PBEsol run on Ca₃WO₆ (C2/m, #12), ε_[100] = +1.5%, uniaxial finished: average volume per atom = 13.0 Å^3/atom; vs lab value: unstrained Ca3WO6 (P21/c): volume 12.91 Å³/atom (diffraction)
r2SCAN+SOC run on LuAgSeTe (R3̄m, #166) finished: electron band mass = 0.50 mₑ
AM05 run on Y₄Au₃Cd (P4/mmm, #123), keeping the Y₄Au₃Zn lattice finished: DOS within ~0.2 eV of E_F = 0.705 states/eV per atom
PBEsol run on Pt (I4/mmm, #139) finished: single-crystal elastic constant C13 = 204.1 GPa, single-crystal elastic constant C33 = 541.5 GPa, single-crystal elastic constant C44 = 124.1 GPa, isotropic Poisson ratio (VRH) = 0.380; vs lab value: Pt (Fm-3m): Poisson's ratio 0.38 (293 K)
PBEsol run on CdHfN₂ (I4̄2d, #122) finished: shear modulus (VRH average) = 40.75 GPa, VRH-averaged elastic modulus E = 111.3 GPa, single-crystal elastic constant C11 = 170.6 GPa, single-crystal elastic constant C12 = 116.5 GPa, single-crystal elastic constant C13 = 122.9 GPa
PET-OMat-S (machine-learned potential) run on PtCu₅ (P6̄2m, #189) finished: heat of formation = -0.07 eV/atom
LDA run on Ge₂TeSe₄S₂ (C2, #5), uniaxial ε_[010] = -3%, ε_⊥ = 0 finished: DOS within ~0.2 eV of E_F = 0.211 states/eV per atom, energy relative to the unstrained structure = 7.082 meV atom⁻¹, applied uniaxial stress (σ > 0 for tension) = -3.446 GPa
r2SCAN+D3(BJ) run on Ag₃Ga₃S₃Te₂Se (P31m, #157) finished: DOS within ~0.4 eV of E_F = 0.460 states/eV per atom
r2SCAN run on SrCoCu₂O₄ (P4/mmm, #123) finished: DOS within ~0.2 eV of E_F = 0.284 states/eV per atom, spin polarization around the Fermi energy = 53.22 %, max. atomic spin moment m_s = 2.087 μ_B
r2SCAN run on Pb₂Mg₂S₃Se (R3̄m, #166), keeping the Pb₂Cd₂S₃Se lattice finished: wavenumber of the lowest-lying optical phonon at the Brillouin zone centre (negative if imaginary) = 41.98 cm-1
HSE06 run on TaO (R3̄m, #166) (remark: without LO-TO splitting) finished: top zone-centre optical mode = 361 cm-1
PBEsol run on RbCa₂O₆At (R3̄, #148) finished: computed minimum direct band gap = 1.423 eV
HSE06 run on rhombohedral BaTiO₃ finished: average volume per atom = 12.9 Å^3/atom; vs lab value: volume 12.83 Å³/atom (diffraction)
rVV10 run on LuBiO₃ (R3c, #161) finished: computed band gap = 2.89 eV
r2SCAN run on CaMg₂Ga₂N₄ (Cm, #8) finished: volumetric mass density = 4.199 g/cm³, mean nearest-neighbour distance = 2.034 angstrom, lattice parameter along the a axis = 11.35 angstrom, b lattice parameter = 3.291 angstrom, lattice constant c = 8.157 angstrom, β angle of the conventional unit cell = 132.5 °
HSE06 run on Sc₄TiO₈ (C2/m, #12), ε_biax = +1.5% in the (010) plane finished: average volume per atom = 12.4 Å^3/atom
DD-RSH-CAM run on BaZrF₆ (Cmme, #67) finished: computed minimum direct band gap = 12.62 eV
r2SCAN+SOC run on Cu4ZrTe4 (I-42m) finished: computed band gap = 1.30 eV
LDA run on BeSnPAs (I212121) finished: hole eff. mass (directional harmonic avg.) = 0.181 mₑ
PET-OMAD-S (machine-learned potential) run on K₂MgSiS₄ (I4̄2m, #121) finished: average volume per atom = 22.8 Å^3/atom
PET-OMAD-S (machine-learned potential) run on Sb₄GaNAs₄ (I4̄, #82) finished: wavenumber of the lowest-lying optical phonon at the Brillouin zone centre (negative if imaginary) = 51.36 cm-1
HSE06 run on ZrTaC (R3m, #160) finished: DOS within ~0.2 eV of E_F = 0.502 states/eV per atom, avg. Fermi velocity v_F = 5.163 10⁵ m/s, shear modulus (VRH average) = 47.11 GPa, VRH-averaged elastic modulus E = 130.3 GPa, single-crystal elastic constant C11 = 348.3 GPa, single-crystal elastic constant C12 = 115.3 GPa
PBEsol run on Ac2YTl3Te6 (C2/m) finished: average volume per atom = 36.6 Å^3/atom
r2SCAN run on NbVB8 (C2/m), at 12 GPa finished: lattice parameter along the a axis = 5.721 angstrom, b lattice parameter = 5.679 angstrom, lattice constant c = 5.718 angstrom, volumetric mass density = 4.704 g/cm³, mean nearest-neighbour distance = 1.858 angstrom, shortest V nearest-neighbour distance = 2.141 angstrom